[PBE+U] tetragonal WEuO4 (space group I41/a): formation energy = -2.8 eV per atom
[BEEF-vdW] beta-Ga2O3 (space group C2/m): atomic volume = 11 Å^3/atom; vs lab value: volume 10.44 Å³/atom (273 K, diffraction)
[r2SCAN] CaTi2O4-type Cr2MgO4: binding energy per atom relative to free atoms = 5.41 eV per atom
[optB88-vdW] NbN (space group Fm-3m): formation energy = -1.2 eV per atom; vs lab value: NbN (phase not stated): formation enthalpy -56.2 kcal/mol (298 K)
[r2SCAN+D4] thio-LISICON Li4GeS4: calculated Eg^dir = 3.02 eV; vs lab value: band gap 4.13 eV (orthorhombic)
[HSE06+D3] orthorhombic CaBr2: unit cell dimension a = 6.408 Å, length of lattice vector b = 6.864 Å, lattice parameter c = 4.280 Å; vs lab value: a = 6.584, b = 6.871, c = 4.342 Å (diffraction, on the paper's own axes)
[HSE06+D3] Cs2Cd3Te4 (space group Ibam): calculated Eg^dir = 2.57 eV; vs lab value: band gap 2.45 eV (direct)
[PBE] 2-MnP4: formation energy = -0.4 eV per atom
[MS2] Ti3GeC2 MAX phase: formation energy = -0.9 eV per atom
[PBE] A15 AuNb3: net magnetic moment μ = 0.0 μ_B/atom
[r2SCANh] rock-salt SrTe: unit cell dimension a = 6.706 Å; vs lab value: a = 6.66 Å (NaCl type, 298 K)
[PBEsol] ErFeO3 (space group Pnma): unit cell dimension a = 5.580 Å, length of lattice vector b = 7.470 Å, lattice parameter c = 5.158 Å; vs lab value: a = 5.582, b = 7.591, c = 5.263 Å (diffraction, on the paper's own axes)
[HSE06] spinel Cr2ZnS4 (space group Fd-3m) (remark: the highest of several): zone-centre longitudinal optic mode frequency = 405 cm^-1
[r2SCAN] Cr2AlC MAX phase (space group P63/mmc): binding energy per atom relative to free atoms = 4.67 eV per atom
[LAK] monoclinic SnBaS2 (space group P21/c), structure from r2SCAN with the rVV10 vdW correction: calculated VBM–CBM gap = 2.2 eV; vs lab value: band gap 2.4 eV (monoclinic)
[r2SCANh] orthorhombic Ag2GeS3 (space group Cmc21): unit cell dimension a = 11.848 Å, length of lattice vector b = 7.055 Å, lattice parameter c = 6.421 Å; vs lab value: a = 11.791, b = 7.079, c = 6.344 Å (diffraction, on the paper's own axes)
[BLYP] Fe2B2O5 (space group P-1): unit cell dimension a = 3.219 Å, length of lattice vector b = 6.427 Å, lattice parameter c = 9.328 Å, interaxial angle alpha = 103.92 degrees, beta = 90.17 degrees, unit-cell parameter γ = 92.05 degrees; vs lab value: a = 3.239, b = 6.168, c = 9.387 Å (single crystal, single-crystal X-ray diffraction, on the paper's own axes)
[PBE+U] orthoferrite FeYbO3 (space group Pnma): atomic volume = 11 Å^3/atom; vs lab value: volume 11.01 Å³/atom (diffraction)
[rev-vdW-DF2] delafossite GaCuO2 (space group R-3m): calculated Eg^dir = 1.60 eV; vs lab value: GaCuO2 (Pna21): band gap 1.47 eV (powder, diffuse reflectance absorption edge)
[BEEF-vdW] AlGdO3 perovskite (remark: in its own antiferromagnetic order): net magnetic moment μ = 0.0 μ_B/atom
[HSE06] orthorhombic FeBiBa2S5 (space group Pnma): spin moment at the Fe site = 3.68 μ_B; vs lab value: ordered moment 3.78 μB (for Fe, at a low temperature, by neutron diffraction, on a powder)
[G₀W₀@PBE] tetragonal MoNa3O4Cl (space group P4/nmm), geometry: r2SCAN: calculated Eg^dir = 7.39 eV
[r2SCAN0] NbS2Cl2 (space group C2/m): formation energy = -1.3 eV per atom
[B3LYP] L12-ordered Pt3Co: net magnetic moment μ = 0.9 μ_B/atom; vs lab value: saturation moment per atom 0.7 μB